When triclinic InSiI5 in P-1 is calculated with r²SCAN+rVV10, the volume is 42.8 Å³ per atom.
We ran r²SCAN+rVV10 on trigonal rubidium hexafluorotitanate in P-3m1 and found that its volume is 15.5 Å³ per atom.
We ran r²SCAN+rVV10 on hexagonal Eu2Os2I in P63/mmc and found that its volume is 27.5 Å³ per atom.
We ran DFT-PBE on HoPdSb in P63mc and found that its volume is 22.5 Å³ per atom.
We ran r²SCAN+rVV10 on tetragonal CsV2HS2 in P4/mmm and found that its volume is 18.9 Å³ per atom.
When rhombohedral KPt2Te3 in R-3m is calculated with DFT-PBE, the volume is 31.6 Å³ per atom.
When orthorhombic KB2H7 in P21212 is calculated with DFT-PBE, the volume is 11.6 Å³ per atom.
As measured, KLiSe (P4/nmm) has a volume of 24.62 Å³/atom (diffraction). When tetragonal KLiSe in P4/nmm is calculated with DFT-HSE06, the volume is 24.4 Å³ per atom.
We ran DFT-PBE on tetragonal MoRe3Al4 in P4mm and found that its volume is 14.6 Å³ per atom.
When triclinic K2UTcO6 in P-1 is calculated with DFT-r2SCAN, the volume is 16.0 Å³ per atom.
We ran r²SCAN+U on LiFeCrO4 in Pmn21 and found that its volume is 9.8 Å³ per atom.
When monoclinic NaSc2InSe4 in C2/m is calculated with HSEsol, the volume is 23.7 Å³ per atom.